Computed values

Q: What does r2SCAN+SOC give for a neutral Pd vacancy in Sc3Pd2In3 (P-62m) (24-atom cell, from the pure elements)?
A: The defect formation enthalpy ΔH$_{f}$ is 2.07 eV.

Q: What does r2SCAN+D3(BJ) give for Hf$_{3}$TiS$_{7}$Se (Cm)?
A: The a-axis length is 13.35 Å, the unit-cell parameter b is 3.596 Å and the lattice parameter c is 12.43 Å.

Task: estimate the r2SCAN result for AuCu (P-3m1) (remark: doubtful).
Answer: electronic density of states near the Fermi level (within about 0.4 eV) 0.306 states/eV per atom

Task: estimate the r2SCAN+SOC result for neutral interstitial yttrium in Y$_{6}$NiIn$_{2}$ (P-62m) (27-atom supercell).
Answer: electronic density of states near the Fermi level (within about 0.4 eV) 1.093 states/eV per atom

Q: What does PBEsol give for a thin film exposing the (001) face of Ba$_{3}$Pd$_{3}$Cu (~15 Å thick, indexed on the ordered crystal's axes)?
A: The electronic density of states near the Fermi level (within about 0.2 eV) is 0.344 states/eV per atom.

Q: What does PBEsol give for Sc3Ir2Ni (P4/mmm)?
A: The cell volume per atom is 16.0 Å³/atom.

Task: estimate the r2SCAN result for neutral antisite tungsten on the molybdenum sublattice in TaW$_{5}$Mo$_{2}$ (Pbam) (32-atom supercell).
Answer: mean radial shift ⟨Δr⟩ of the defect's first neighbours (negative if inward) 0.003 Å and largest host-atom relaxation distance 0.006 Å

Q: What does LDA give for Pd$_{5}$Se (C2/m)?
A: The electronic density of states near the Fermi level (within about 0.2 eV) is 0.784 states/eV per atom.

Q: What does MACE-MPA-0 (machine-learned potential) give for the (11-20) surface of AcCuTeO$_{6}$ (P312) (film thickness 7.8 Å)?
A: The surface energy per unit area is 0.84 J m⁻².

As measured, undoped MgTe (β, wurtzite, P63mc) has a band gap of 3.49 eV (direct).
Q: What does mBJ give for a tin dopant on a magnesium site in wurtzite MgTe (1 out of 24)?
A: The calculated widest band gap in the vicinity of the Fermi level is 2.278 eV and the calculated energy gap between occupied and unoccupied states is 2.278 eV.

Q: What does r2SCAN+SOC give for a niobium dopant on a scandium site in ScCuGa$_{2}$ (P4/mmm) (1 out of 8)?
A: The electronic density of states near the Fermi level (within about 0.4 eV) is 0.431 states/eV per atom.

Task: estimate the PBEsol+DMFT result for an indium dopant on a tin site in NiCuSn$_{4}$ (P4/mmm) (1 out of 16).
Answer: largest long-lived d-shell local moment in the paramagnetic state 0.050 μ_B and largest equal-time local magnetic moment of any d shell 0.959 μ_B

Q: What does PBEsol give for the (110) surface of Pd$_{2}$AuZn (Fm-3m) (film thickness 8.8 Å)?
A: The electronic density of states near the Fermi level (within about 0.2 eV) is 0.266 states/eV per atom.

Q: What does HSE06 give for Pd substituting for Te (site 5 of 5) in Ga7Te10 (R32) (1 in 20)?
A: The a-axis length is 14.47 Å, the lattice parameter c is 17.83 Å, the average distance from the impurity site to the 3 nearest atoms is 2.454 Å and the relative variation of the volume per atom is -2.935 %.

Q: What does HISS give for La$_{4}$SnPb$_{3}$O$_{4}$ (I4mm)?
A: The cell volume per atom is 23.9 Å³/atom.

Task: estimate the HISS result for the (100) surface of Li$_{2}$SrAsH (Cmcm) (film thickness 4.2 Å).
Answer: calculated smallest valence-to-conduction band gap at the same k-point 2.248 eV

Q: What does PBEsol give for the (11-20) surface of In$_{5}$N$_{4}$P (R3m) (film thickness 3.6 Å)?
A: The electron affinity is 4.17 eV.

Q: What does HSE06 give for a (110) film of AgCu3 (about 8 Å thick ({100} on the underlying cubic axes), with In for the outermost Ag)?
A: The calculated E$_{g}$ is 0.00 eV.

Q: What does r2SCAN+rVV10+SOC give for a sheet of USb2O6 (C2/m) (1 layer)?
A: The calculated smallest valence-to-conduction band gap at the same k-point is 2.258 eV.

Task: estimate the MS1 result for a sheet of Bi3SbGa2Te9 (Cm) (1 layer) (remark: doubtful).
Answer: electron affinity 4.58 eV

When NaH (Fm-3m) is measured, the bulk modulus is 19.4 GPa (powder, high-pressure X-ray diffraction).
Task: estimate the r2SCAN+D3(BJ) result for NaH (Fm-3m).
Answer: bulk modulus K 26 GPa

Task: estimate the HISS result for a thin film exposing the (10-10) face of Nb$_{4}$V$_{2}$C$_{3}$ (t$_{film}$ ≈ 9 Å, surface ∥ parent {11-20}_hex).
Answer: calculated E$_{g}$ 0.00 eV

Task: estimate the GAM result for LaCrAs$_{2}$ (R-3m).
Answer: electronic density of states near the Fermi level (within about 0.2 eV) 0.158 states/eV per atom, mean Fermi velocity ⟨v$_{F}$⟩ 4.439 10⁵ m/s, spin polarization near the Fermi level -2.82 % and largest local magnetic moment (spin contribution) 3.354 μ_B

Task: estimate the HISS+SOC result for Pt$_{4}$AlGa (Pmc2$_{1}$).
Answer: electronic density of states near the Fermi level (within about 0.4 eV) 0.301 states/eV per atom